First-principles data

At the DFT (LDA) level, ScGa2N3 [No. 156] shows a B_0 of 181 GPa.
At the DFT-PBEsol level, Fe3Zn [Pm-3m] (on the lattice of Fe3Ag) shows a B_0 of 118 GPa.
According to SevenNet-0 (machine-learned potential), La2Y3LuO9 [No. 8] has a B_0 of 124 GPa.
According to DFT-PBEsol, Ni2AgSn [No. 225] has a B_0 of 159 GPa.
According to DFT (LDA), SnSi2O6 [No. 5] has a B_0 of 39 GPa.
At the DFT-PBEsol level, hexagonal-diamond Ge [P63/mmc] shows a B_0 of 68 GPa. Measurements on Ge (Fd-3m) find a bulk modulus of 77.2 GPa (isothermal).
At the SevenNet-0 (machine-learned potential) level, FeCoNi2 [Pmm2] shows a B_0 of 148 GPa.
At the PET-MAD-S 1.6 (machine-learned potential) level, SnHf3Se8 [No. 81] shows a B_0 of 11 GPa.
At the rigid-ion Morse (force field) level, ilmenite-type MgGeO3 [No. 148] (lattice fixed to that of MgTiO3) shows a B_0 of 133 GPa. In the lab, MgGeO3 (ilmenite structure, R-3) shows a bulk modulus of 187 GPa (isothermal, pressure derivative assumed 4, static compression).
According to PET-OMat-S (machine-learned potential), ordered Ga0.5Al0.5Bi [No. 156] has a B_0 of 36 GPa.
According to EAM (force field), Ag [Fm-3m] has a B_0 of 104 GPa. As measured, it has a bulk modulus of 103 GPa (isotropic).
At the MACE-MPA-0 (machine-learned potential) level, Ni2GeSi [P21/m] shows a B_0 of 150 GPa.
According to DFT-PBE, ScCdSi [P-6m2] has a B_0 of 75 GPa.
At the SevenNet-l3i5 (machine-learned potential) level, CrNbN2 [No. 166] shows a B_0 of 225 GPa.
According to PET-MAD-S 1.6 (machine-learned potential), zinc blende TiC [No. 216] has a B_0 of 162 GPa. When TiC (cubic, Fm-3m) is measured, the bulk modulus is 242 GPa (polycrystal, 293 K).
According to DFT-PBE, HgCd2STe2 [No. 156] has a B_0 of 39 GPa.
At the PET-OMat-S (machine-learned potential) level, NdCoB2 [No. 31] shows a B_0 of 122 GPa.
According to PW91, wurtzite ZnO [P63mc] has a B_0 of 134 GPa. Measurements on it find a bulk modulus of 142.56 GPa (wurtzite, single crystal, 298 K, adiabatic, Hill average, ultrasonic pulse).
According to optB88-vdW, Ag3Sn [No. 221] has a B_0 of 79 GPa.
According to MACE-MPA-0 (machine-learned potential), CuZn5O6 [P3m1] has a B_0 of 129 GPa.
According to PET-MAD-S 1.6 (machine-learned potential), Pb3CGe2 [Cm] has a B_0 of 51 GPa.
According to PET-OMat-S (machine-learned potential), rock salt CrN (remark: not the ground state) has a B_0 of 201 GPa. As measured, it has a bulk modulus of 257 GPa (powder, 300 K, synchrotron X-ray diffraction in a large-volume press).
At the DFT-PBEsol level, rutile GeO2 [No. 136] (remark: doubtful) shows a B_0 of 242 GPa. Measurements on it find a bulk modulus of 259 GPa (single crystal, ultrasonics).
According to optB88-vdW, ZrSSe [No. 156] has a B_0 of 37 GPa.